Simulation summary

1. InAlAsSb [Pmm2, no. 25], +2.4% biaxial strain parallel to (001): PW91 V/N 30.3 Å3/atom
2. CoNi2Cu4 [Imm2, no. 44]: EAM (force field) V/N 11.4 Å3/atom
3. VRuS4 [P21/c, no. 14], P = 5 GPa: GGA-PBE V/N 15.3 Å3/atom
4. InTaAs2Cl2 [Pm, no. 6], -0.8% biaxial strain parallel to (001): PBE+D3(BJ) V/N 25.3 Å3/atom
5. θ-TaN, -3% biaxial strain parallel to (0001): GGA-PBEsol V/N 10.1 Å3/atom; vs measured: unstrained TaN (P-6m2): volume = 10.78 Å³/atom (diffraction)
6. Ba2HgIn2O6 [R-3m]: GGA-PBEsol V/N 18.9 Å3/atom
7. ordered In0.8Al0.2P [Imm2, no. 44], P = 4 GPa: GGA-PBEsol V/N 23.4 Å3/atom
8. TiNiAl2 [I4/mmm]: r²SCAN (remark: doubtful) V/N 13.9 Å3/atom
9. Si2SnGeO8 [Cmm2, no. 35]: WC V/N 9.4 Å3/atom
10. Sr2HfTiO6 [I4/m], +3% biaxial strain in the (110) plane: GGA-PBEsol V/N 13.2 Å3/atom
11. Hf2ZrTiO8 [Pmm2, no. 25], P = 10 GPa: SevenNet-0 (machine-learned potential) V/N 10.4 Å3/atom
12. Ga2NP [R3m, no. 160], under uniaxial strain of -1.6% in the [0001] direction: GGA-PBEsol V/N 15.4 Å3/atom
13. HfSi5N8 [Pm]: GFN1-xTB (tight binding) V/N 12.0 Å3/atom
14. CaZn2P2 [P-3m1, no. 164], +1.5% biaxial strain parallel to (10-10): GGA-PBEsol V/N 19.0 Å3/atom; vs measured: unstrained CaZn2P2 (P-3m1): volume = 19.31 Å³/atom (diffraction)
15. Ba2InSbSe5 [Cmc21, no. 36]: GGA-PBEsol V/N 29.2 Å3/atom; vs measured: volume = 29.56 Å³/atom (153 K, diffraction)
16. NiS [R-3m, no. 166]: GGA-PBE V/N 13.3 Å3/atom; vs measured: NiS (R3m): volume = 14.02 Å³/atom (diffraction)